{"formula": "TiAl3-type TaPd3", "case": "+2.4% uniaxial strain along [100], other dimensions held", "xc": "EAM (force field)", "E_strain [meV atom⁻¹]": 4.910, "uniaxial stress (tension positive) [GPa]": 3.858}
{"formula": "CsKH2Cl4", "sg": "I422", "xc": "PBEsol", "formation energy [eV per atom]": -1.3}
{"formula": "Li3In", "sg": "I4/mmm", "xc": "PBEsol", "mean atomic volume [Å^3/atom]": 18}
{"formula": "MgCr3VS8", "sg": "R3m", "xc": "PBEsol", "largest local magnetic moment (spin contribution) [μB]": 2.656}
{"formula": "pentaerythritol (C5H12O4)", "case": "at 4 GPa", "xc": "r2SCAN+D3(BJ)", "calculated Eg [eV]": 5.9}
{"formula": "Nb2VN3", "sg": "Cm", "case": "-1.2% uniaxial strain along [100]", "xc": "r2SCAN", "mean atomic volume [Å^3/atom]": 10}
{"formula": "BaMnNiAs2", "sg": "I-4m2", "case": "spins up-up-down", "xc": "HSE06", "electronic density of states near the Fermi level (within about 0.4 eV) [states/eV per atom]": 0.307, "spin polarisation near the Fermi level [%]": 28.94, "largest local magnetic moment (spin contribution) [μB]": 3.893}
{"formula": "KSrBi", "sg": "P4/nmm", "xc": "PET-OMAD-S+D3(BJ) (machine-learned potential)", "mean atomic volume [Å^3/atom]": 41}
{"formula": "chalcopyrite silver aluminum disulfide", "case": "+1.5% shear strain between [110] and [001]", "xc": "HSE06", "calculated Eg (direct) [eV]": 3.180, "E_strain [meV atom⁻¹]": -0.102, "τ [GPa]": 0.419, "measured": "unstrained AgAlS2 (I-42d): band gap 3.13 eV (single crystal, room-temperature gap)"}
{"formula": "Ti2CoPd", "sg": "P4/mmm", "xc": "PBEsol+DMFT", "calculated Eg [eV]": 0.0}
{"formula": "Mg2Mn2S3Te", "sg": "R3m", "xc": "MACE-MPA-0+D3(BJ) (machine-learned potential)", "mean atomic volume [Å^3/atom]": 24}
{"formula": "CoNi2Si2", "sg": "I4/mmm", "xc": "PBEsol+SOC", "calculated Eg [eV]": 0.0}